Formula	Space group	System	Theory	Result	measured
tetragonal La2PdGa	P4/mmm	-	GGA-PBEsol	heat of formation -0.62 eV per atom	-
CaPtWO6	P312	-	GGA-PBEsol	calculated Eg (direct) 2.030 eV	-
monoclinic Cs3RbPb4Br12	Pm	-	MACE-MPA-0 (machine-learned potential)	heat of formation -1.47 eV per atom	-
Ag2CdGeTe4	I-42m	-	LDA	heat of formation -0.09 eV per atom	-
Pb4HgS5	I4	-	r²SCAN	hole effective mass (harmonic mean over directions) 0.338 m0	-
cubic Lu2NiZn	Fm-3m	-	PET-OMat-S (machine-learned potential)	heat of formation -0.40 eV per atom	-
GaSe	C2/m	on the lattice of GaTe	rVV10	calculated Eg (direct) 0.203 eV	unstrained GaSe (2H epsilon layered hexagonal, P-6m2): smallest direct gap 2.02 eV (300 K, optical absorption)
δ-YH2	Fm-3m	-	SevenNet-l3i5 (machine-learned potential)	heat of formation -0.69 eV per atom	formation enthalpy -54 kcal/mol (298.15 K)
rhombohedral La2Rh3Zn	R-3m	-	PBEsol+DMFT	highest long-lived on-site d-electron moment in the paramagnetic (PM) phase 0.025 μ_B; maximum short-time (τ = 0) d-shell moment 1.179 μ_B; quasiparticle mass enhancement 1.084	-
tetragonal MoB2	I4_1/amd	at the lattice parameters of TaB2	optB88-vdW	DOS within ~0.2 eV of EF 0.471 states/eV per atom	-
orthorhombic CdCu2SiS4	Pmn2_1	-	SevenNet-l3i5 (machine-learned potential)	mean atomic volume 19.5 Å³ per atom	volume 19.24 Å³/atom (diffraction)
orthorhombic RbKPdCl4	Pmmm	-	AM05	mean atomic volume 31.4 Å³ per atom	-